Computed values

Within PBEsol, a neutral Te interstitial in Y6ZnTe3S2 in C2/m (36-atom cell, from the pure elements) (remark: doubtful: a label or description may not fit the structure that was computed) is found to have a formation energy of 0.78 eV.
Within r²SCAN, C3 Nb2 Ta1 in C2/m is found to have a near-Fermi-level density of states (DOS, window half-width ≈ 0.4 eV) of 0.326 states/eV per atom.
Within r2SCAN+rVV10+SOC, the (11-20) facet of C4 Si1 Ti2 W1 in P3m1 (4.8 Å thick film) (remark: doubtful: it includes the strain energy of another functional's geometry) is found to have an E_surf of 2.21 J m⁻².
Within r2SCAN-L, a neutral S antisite on the C site (next to 3 Hf and 3 Zr) in C2 Hf3 S2 Zr1 in P3m1 (32 atoms per supercell) is found to have a near-Fermi-level density of states (DOS, window half-width ≈ 0.4 eV) of 0.286 states/eV per atom.
Zr2AgAl2 in P4/mbm was studied in PBEsol, where its lowest zone-center optical phonon frequency (negative if imaginary) equals 73.02 cm⁻¹.
A neutral Cl vacancy (6-fold site) in CsCl2 in I4/mmm (30-atom cell) was studied in r²SCAN, where its net spin magnetisation per cell equals 1 μ_B and its maximum site-projected spin moment equals 0.554 μ_B.
Ti2NiPd in Cmmm was studied in r²SCAN, where its calculated energy gap equals 0.00 eV.
Within PBEsol, FrRbK2Br4 in P2/m is found to have a mean electronic dielectric constant ε∞ of 2.668 and a long-wavelength index of refraction (isotropic average) of 1.633.
Within r2SCAN50+SOC, Hf substituting for Ti (site 2 of 2) in Th2S3-type Ti2O3 in Pnma (6.25% Hf) (remark: doubtful) is found to have a calculated largest Eg near the Fermi energy of 3.545 eV and a calculated energy of the lowest unoccupied state relative to the highest occupied state of 3.545 eV. When undoped Ti2O3 (corundum, R-3c) is measured, the band gap is 0.1 eV (earlier experiment).
A neutral Cu antisite on the Sc site in Ca1 Cu2 Ge2 Sc1 in P-3m1 (24-atom supercell, elemental reference states) was studied in PBEsol, where its formation energy equals 2.73 eV.
The (10-11) facet of Ni2 Pd2 Zn3 in R-3m (7.0 Å thick film) was studied in r²SCAN, where its calculated energy gap equals 0.00 eV.
Within PBEsol, the (110) surface of SrLaCoH6 in F-43m (5.1 Å film) is found to have a z_max − z_min of the slab's atomic positions of 4.426 angstrom and a separation of the closest pair of atoms of 1.592 angstrom.
Within HSE06, a neutral Sn vacancy in Au1 In1 Sn1 in P6_3mc (24 atoms per supercell) is found to have a near-Fermi-level density of states (DOS, window half-width ≈ 0.4 eV) of 0.372 states/eV per atom.
Within r²SCAN, a neutral O vacancy (site 3 of 4) in Fe1 Li1 O4 Si1 in Pc (28 atoms per supercell) is found to have a maximum atomic displacement in the host lattice of 0.234 angstrom.
A K dopant on a Ca site in Ca1 P2 Ru2 in I4/mmm (site fraction 1/5) was studied in r²SCAN, where its substitution energy E_sub equals 1.97 eV.
Within HSE03, a (100) thin film of Ag1 Ga1 Sc1 (~9 Å slab cut parallel to {11-20} of the hexagonal parent structure, with Pd occupying the outermost Ag sites) is found to have a calculated energy gap of 0.00 eV.